TiAl7 (Fm-3m), +1% (001) biaxial strain; LDA; volume: 16 Å³/atom
TaFeIrNi (Pmmm); PBEsol+DMFT; largest long-lived d-shell local moment in the paramagnetic state: 0.959 μB; maximum equal-time d-shell moment: 1.951 μB; quasiparticle mass renormalization: 2.016
C20H10N2 (P-1), under an applied pressure of 1.5 GPa; rVV10; volume: 9 Å³/atom [experiment: C20H10N2 (P-1) at ambient pressure: volume 10.24 Å³/atom (100 K, diffraction)]
BaTl2Se2O8 (R-3m); SOGGA (remark: doubtful); hole effective mass (harmonic mean over directions): 2.740 m0
InGa4NAs4 (R3m); PET-MAD-S 1.6 (machine-learned potential); E_form: -0.3 eV atom⁻¹
Sr3Mn2FeO9 (P3m1); MACE-MPA-0 (machine-learned potential); Hill-averaged shear modulus G_H: 81.64 GPa; VRH Young's modulus: 203.1 GPa; C11: 241.1 GPa; C12: 78.56 GPa; C13: 74.67 GPa; C33: 249.6 GPa
Ta11Cr (Cmmm); MACE-MPA-0 (machine-learned potential); E_form: 0.0 eV atom⁻¹
FeRu7 (Fm-3m); PBEsol; density of states N(E) averaged over approximately E_F ± 0.2 eV: 1.065 states/eV per atom; spin polarization ratio near the Fermi energy: -16.77 %; largest atomic spin magnetic moment: 1.569 μB
Ni3Pt9Al4 (Amm2); r2SCAN; ρ_calc: 15.26 g/cm3; nearest-neighbor distance averaged over all atoms: 2.566 Å; lattice constant a: 7.903 Å; b-axis lattice constant: 7.592 Å; cell length c: 7.399 Å; average distance from the Ni site to the atoms in its nearest-neighbour shell: 2.701 Å
ScTiHf2Pd12 (I4/mmm), -1.5% strain applied along the [100] axis; HSE06; density of states N(E) averaged over approximately E_F ± 0.4 eV: 0.088 states/eV per atom
C22H12S2 (P21), [010], [100] shear strain component = +4.5%; SevenNet-0+D3(BJ) (machine-learned potential); strain energy: 0.483 meV per atom; tangential stress: 0.339 GPa
Rb2PdF3Cl (Amm2), on the lattice of K2PdF3Cl; PBEsol; Hill-averaged shear modulus G_H: 15.00 GPa; VRH Young's modulus: 39.53 GPa; Poisson's ratio from the Hill-averaged bulk and shear moduli: 0.318; polycrystalline P-wave velocity: 3.544 km s⁻¹; v_t (polycrystal): 1.831 km s⁻¹
Sc2SSeTe (Pm); LDA (remark: doubtful: it includes the strain energy of another functional's geometry); E_form: -1.7 eV atom⁻¹
Ba3Mg2Cu2Sb4 (P-3m1); SCAN (remark: doubtful: it includes the strain energy of another functional's geometry); E_form: -0.8 eV atom⁻¹
BaPO3 (Fm-3m); PBEsol; volume: 12 Å³/atom
C7H7ClO4 (P-1), under an applied pressure of 1 GPa; rVV10; calculated VBM–CBM gap: 2.5 eV
YFeGe (P4/nmm); r2SCAN (remark: doubtful: a missing or small moment may come from starting with too little spin, or none); E_form: -0.4 eV atom⁻¹
C18Br2F10N2S2 (P21/c), under an applied pressure of 4 GPa; HSE06+D3; calculated VBM–CBM gap: 2.8 eV
Rb2SrCaAsP (Pm), +1.5% strain applied along the [100] axis; HSE06; lattice constant a: 8.008 Å; b-axis lattice constant: 5.238 Å; cell length c: 10.47 Å; ρ_calc: 3.058 g/cm3; nearest-neighbor distance averaged over all atoms: 3.147 Å; shortest As–neighbor distance in the first coordination shell: 3.048 Å
Sr3Mg2Ag2Bi4 (P-3m1), +2.4% biaxial strain in the (0001) plane, other dimensions held; r2SCAN; strain energy: 12.23 meV per atom; avg. in-plane stress (+ = tension): 2.519 GPa
Sc5Sb (Cmmm), under an applied pressure of 2 GPa; LDA; density of states N(E) averaged over approximately E_F ± 0.2 eV: 1.639 states/eV per atom
RbGaHf2O6 (P4/mmm), +1.5% biaxial strain in the (110) plane; PBEsol (remark: doubtful); hole effective mass (harmonic mean over directions): 1.846 m0
LuIrFeB2 (I-4m2); MACE-MPA-0 (machine-learned potential); lowest ω_opt(Γ) (< 0 if imaginary): 98.71 1/cm
Nb5Te4 (I4/m); PET-OMAD-S (machine-learned potential); volume: 21 Å³/atom [experiment: volume 21.63 Å³/atom (diffraction)]
Cr3IrN (Pm-3m); PBEsol (remark: without LO-TO splitting); maximum zone-center phonon frequency (no LO-TO splitting): 687 1/cm
Ni3B2 (P4/mbm), under an applied pressure of 6 GPa; mBEEF; density of states N(E) averaged over approximately E_F ± 0.2 eV: 0.569 states/eV per atom
K2CdTiO4 (I-4), [001], [110] shear strain component = +2.25%; r2SCAN; electron effective mass: 0.69 m0
Hf4InGa (Cmmm), +2.4% uniaxial strain along [010]; HSE06; density of states N(E) averaged over approximately E_F ± 0.2 eV: 0.298 states/eV per atom
NaPbLaBr6 (P3); LDA (remark: doubtful: it includes the strain energy of another functional's geometry); E_form: -1.8 eV atom⁻¹
AuPbBi (F-43m); RPA@r²SCAN; E_form: 0.0 eV atom⁻¹
Sr4Hf3O10 (I4/mmm), -0.5% (110) biaxial strain; HSE06; calculated lowest direct bandgap: 5.527 eV
Au2AgSn4 (R-3m); HSE06; E_form: -0.1 eV atom⁻¹